First-principles data

When rocksalt lithium fluoride (under uniaxial strain of +3% in the [001] direction, other dimensions fixed) is calculated with DFT (PBE), the calculated lowest direct band-gap energy E_dir is 8.476 eV. In experiments on unstrained LiF (rock salt, Fm-3m), the band gap is 13.7 eV (mostly low-temperature values).

When dilithium cyanamide in I4/mmm, tetragonal is calculated with GW (G0W0 from PBE), the calculated lowest direct band-gap energy E_dir is 5.910 eV.

We ran HSE06+D3(BJ) on w-aluminium nitride and found that its calculated lowest direct band-gap energy E_dir is 5.541 eV. When it is measured, the band gap is 6.2 eV (2H, direct).

We ran GLLB-SC on zincblende indium monophosphide in F-43m, cubic and found that its calculated lowest direct band-gap energy E_dir is 1.456 eV. Measurements on InP (F-43m) find a band gap of 1.34 eV (zincblende, 300 K, direct).

We ran GW (G0W0 from PBE) on Al2InN3 in P-3m1, trigonal and found that its calculated lowest direct band-gap energy E_dir is 4.080 eV.

We ran HSE06@PBE on antifluorite dilithium selenide (P = 1.5 GPa) and found that its calculated lowest direct band-gap energy E_dir is 4.630 eV.

When Al2PSb in P-4m2, tetragonal (under uniaxial strain of +1.5% in the [001] direction, other dimensions fixed) is calculated with WC, the calculated lowest direct band-gap energy E_dir is 0.554 eV.

When wurtzite ZnSe in P63mc (at 0.5 GPa) is calculated with HSE06@PBE, the calculated lowest direct band-gap energy E_dir is 2.464 eV. As measured, ZnSe (wurtzite, P63mc) at ambient pressure has a band gap of 2.8 eV (0 K, direct).

When GaAlN2 in R3m is calculated with HSE06@PBE, the calculated lowest direct band-gap energy E_dir is 4.028 eV.

We ran HSE06@PBE on Al3As2P in I-4m2, tetragonal and found that its calculated lowest direct band-gap energy E_dir is 2.559 eV.

When AlNaSi in F-43m, cubic is calculated with DFT (PBEsol), the calculated lowest direct band-gap energy E_dir is 1.225 eV.

When zincblende gallium monophosphide in F-43m, cubic (P = 0.5 GPa) is calculated with PBE+D3 (remark: doubtful), the calculated lowest direct band-gap energy E_dir is 1.783 eV. In experiments on GaP (F-43m) at ambient pressure, the smallest direct gap is 2.78 eV (E0 end point of the alloy series).

We ran hybrid DFT (HSE06) on cuprite (red copper oxide) (P = 16 GPa) and found that its calculated lowest direct band-gap energy E_dir is 2.124 eV. Measurements on Cu2O (cuprite, Pn-3m) at ambient pressure find a band gap of 2.17 eV.

We ran DFT (PBEsol) on B2GaN2P in I-4m2, tetragonal and found that its calculated lowest direct band-gap energy E_dir is 0.809 eV.

We ran GLLB-SC on defect chalcopyrite zinc gallium sulfide (using the CdGa2S4 cell parameters) and found that its calculated lowest direct band-gap energy E_dir is 3.523 eV.

We ran GW (G0W0 from PBEsol) on PbS2Zn in P-4m2, tetragonal and found that its calculated lowest direct band-gap energy E_dir is 2.114 eV.

When B2GaP3 in I-4m2, tetragonal is calculated with HSE06@PBE, the calculated lowest direct band-gap energy E_dir is 1.255 eV.

We ran DFT-LDA on sodium indate in R-3m, rhombohedral ([0001] axis strained uniaxially by +0.5%) and found that its calculated lowest direct band-gap energy E_dir is 2.161 eV. As measured, unstrained NaInO2 (rhombohedral delafossite, R-3m) has a band gap of 3.9 eV (powder, diffuse reflectance spectroscopy).

We ran DFT (r2SCAN) on caesium auride in Pm-3m, cubic ([001] axis strained uniaxially by -2.4%) and found that its calculated lowest direct band-gap energy E_dir is 1.732 eV.

We ran DFT (r2SCAN) on Ruddlesden-Popper distrontium titanate in I4/mmm, tetragonal ([001] axis strained uniaxially by -1.5%) and found that its calculated lowest direct band-gap energy E_dir is 2.584 eV.

When GeSi in P-3m1, trigonal ((0001) in-plane biaxial strain of +2%) is calculated with hybrid DFT (HSE06), the calculated lowest direct band-gap energy E_dir is 0.396 eV.

When Mg2S4Si in Fd-3m, cubic is calculated with HSEsol, the calculated lowest direct band-gap energy E_dir is 2.193 eV.

When calcium monoselenide in Fm-3m, cubic (using the PbSe cell parameters) is calculated with HSE06@PBE, the calculated lowest direct band-gap energy E_dir is 3.788 eV. Experiment gives unstrained CaSe (NaCl type, Fm-3m) a smallest direct gap of 4.9 eV (single crystal, 2 K, direct gap at X point).

When AlN2Y in P3m1, trigonal is calculated with DFT (PBEsol), the calculated lowest direct band-gap energy E_dir is 2.397 eV.